DFT results

MnFe2Si in Fm-3m, +3% biaxial strain in the (001) plane by r²SCAN (remark: doubtful: the run may have ended in a false, metastable or unconverged electronic or spin state) → atomic volume 11.0 A^3/atom; vs experimental value: unstrained MnFe2Si (Fm-3m): volume 10.92 Å³/atom (diffraction)
C2H9N4O4P in Cc by rVV10 → calculated direct band gap 4.785 eV
TaMoN2 in Pmma by r²SCAN → D_calc 12.27 g/cm^3, average distance from each atom to its closest neighbor 2.183 Å, lattice parameter a 5.553 Å, cell length b 2.933 Å, unit cell dimension c 5.068 Å, mean bond length between the Mo site and its 6 nearest neighbours 2.188 Å
RhCo₄ in I4/m by GGA-PBEsol → atomic volume 11.2 A^3/atom
BiAgCs₂Cl₆ double perovskite in Fm-3m, -2.25% biaxial strain in the (001) plane by GLLB-SC → CBM effective mass 0.37 mₑ
AlZnBa₂ in Imm2 by N12 → atomic volume 30.9 A^3/atom
Bi4Se3 in R-3m by GFN1-xTB (tight binding) → atomic volume 27.7 A^3/atom
IrHfLiSi in F-43m by HSE → calculated band gap 2.47 eV
gamma-Ta₂Ba₄O₉ in P6₃/m, +2.4% uniaxial strain along [1-100], other dimensions held by HSE → calculated direct band gap 5.552 eV
MgNa2SnTe4 in I-4 by r²SCAN (remark: doubtful: it relaxed to a cell whose proportions differ from the given one's by over 8%; without LO-TO splitting) → highest Γ-point phonon frequency 260 1/cm
Os₂YGe₂ in I4/mmm by GGA-PBEsol → bulk modulus 164 GPa
IrPtNi2Al4 in I4mm, -1.5% uniaxial strain along [110] by TM → calculated band gap 0.00 eV
In₅FeY₃ in P-62m by HISS (remark: not the ground state) → magnetization M 0.36 Bohr magnetons per atom
Zn₂Ba₂Ge in C2/c by r²SCAN (remark: doubtful: two programs disagree under PBEsol) → lattice parameter a 11.49 Å
Ag₈Ti in I4/mmm by r²SCAN → density of states N(E) averaged over approximately EF ± 0.2 eV 0.516 states/eV per atom, spin polarization near the Fermi level 26.99 %, largest on-site spin moment 1.394 μB
FeAg3 in Pm-3m by DFT-LDA (remark: not the ground state) → atomic volume 15.1 A^3/atom
MnNi5 in Cmmm by GGA-PBEsol → density of states N(E) averaged over approximately EF ± 0.2 eV 1.177 states/eV per atom, spin polarization near the Fermi level -20.14 %, largest on-site spin moment 3.071 μB
CB4Cl6O in R3m, +3% shear strain between [11-20] and [0001] by TASK (remark: doubtful) → CBM effective mass 5.47 mₑ
Mg4ZnSe5 in R3m by r²SCAN → atomic volume 25.5 A^3/atom
V₄Ti₃Hf₅Zr₄ in I4mm by GGA-PBEsol → density of states N(E) averaged over approximately EF ± 0.4 eV 1.660 states/eV per atom
In₂Sb₂S₃Te₃ in P2/m by r²SCAN+D4 → calculated band gap 0.00 eV
Co₂Mo₃Fe₉ in Amm2, at 15 GPa by r²SCAN (remark: doubtful) → maximum distance from Mo to its first-shell neighbors 2.865 Å, ΔV/V0 -6.196 %
Cs2RuCl5Br in I4mm, +1.5% uniaxial strain along [100] by GGA-PBEsol → density of states N(E) averaged over approximately EF ± 0.2 eV 0.736 states/eV per atom, spin polarization near the Fermi level -99.99 %, largest on-site spin moment 1.217 μB, strain energy per atom 0.349 meV per atom, σ (uniaxial, tension positive) 0.234 GPa
CuNaSe in P6₃/mmc by r²SCAN → elastic stiffness c33 41.13 GPa, elastic stiffness c44 14.73 GPa, Poisson's ratio νH in the Hill approximation 0.270, speed of sound (longitudinal, polycrystalline) 4.077 km/s, vt (polycrystal) 2.289 km/s, elastic Debye temperature θD 279.4 K